Crystal; Space group; System; observed; Method; Remark; Volume [Å³ per atom]
CaF2-type CoSi2; -; -; volume = 12.87 Å³/atom (diffraction); DFT-LDA; -; 12.3
C4H6O2; Fdd2; -; -; rVV10; -; 8.9
RbLiMoO4; P31c; -; -; DFT (PBEsol); -; 17.9
Cs2SCl4Br2; I4/mmm; -; -; DFT (PBEsol); -; 30.3
Ta4OsFe3; P4/mmm; -; -; r2SCAN meta-GGA; -; 14.9
K2Li2HfS4; C2/m; -; -; PET-OMat-S+D3(BJ) (machine-learned potential); -; 20.5
HfMoWN3; Imm2; at 2.5 GPa; -; r2SCAN meta-GGA; -; 11.1
beta-MoSi2; P6222; +3% uniaxial strain along [0001]; unstrained MoSi2 (I4/mmm): volume = 13.42 Å³/atom (diffraction); SOGGA11; -; 13.8
Mg2Sc2Ta; I4/mmm; -; -; DFT (PBEsol); -; 21.4
FeCoZn; P63/mmc; -; -; r2SCAN meta-GGA; -; 11.9
C14H12N2S4; P-1; at 8 GPa; -; SCAN+rVV10; doubtful: the cell isn't fully relaxed; 8.5
C10H8Br2Fe; P21; at 4 GPa; C10H8Br2Fe (P21) at ambient pressure: volume = 11.53 Å³/atom (100 K, diffraction); PET-OMat-S+D3(BJ) (machine-learned potential); -; 9.4
KCo2Se2; I4/mmm; -; -; DFT (PBEsol); -; 18.9
Y5PAs4; Immm; +1.6% biaxial strain in the (001) plane; -; PET-OMat-S (machine-learned potential); -; 24.9
AlVO4; Cmcm; -; -; SevenNet-l3i5 (machine-learned potential); -; 11.3
Ti4ReCo; Cmmm; -; -; r2SCAN meta-GGA; -; 14.9
Cu2CdGeS2Te2; Ama2; -; -; DFT (PBEsol); -; 23.5
CdMg7O8; P3m1; -; -; MACE-MPA-0 (machine-learned potential); -; 12.7
Ru2NiAl; Fm-3m; -; -; r2SCAN meta-GGA; -; 12.7
SrNiS2O; Cmcm; -; -; DFT (PBEsol); -; 16.5
Cs4CrGeBr12; R-3m; uniaxial strain ε = +3% along [0001]; -; CHGNet 0.3.0 (machine-learned potential); -; 36.8
YMnFeGe2; I-4m2; -; -; DFT-LDA; -; 15.3
4Hb-TaS2; P63/mmc; -; TaS2 (Fmm2): volume = 35.06 Å³/atom (diffraction); r²SCAN+D3(BJ); -; 19.2
Sr3Fe2O4Cl2; I4/mmm; -; -; r²SCAN+rVV10; -; 15.8
C7H5Sb; Pc; -; -; r²SCAN+D3(BJ); -; 13.0
AuTaS3; Cmcm; at 12 GPa; -; r2SCAN meta-GGA; -; 16.9
C11b Cr2Al; -; uniaxial strain ε = +1.5% along [001]; -; r²SCAN+rVV10; -; 12.3
Y4SnAsS2; P2/m; -; -; HSE06 hybrid DFT; -; 24.2
GeSb4S7; P-3m1; -; -; rev-vdW-DF2; -; 23.5
HfTiGe; P4/nmm; biaxial ε_∥ = +3%, (110) plane; -; PET-OMAD-S (machine-learned potential); -; 18.0
Mn3CoPtNi; P4mm; -; -; AM05; -; 12.5
CoRh2Se4; C2/m; -; -; SevenNet-l3i5 (machine-learned potential); -; 17.9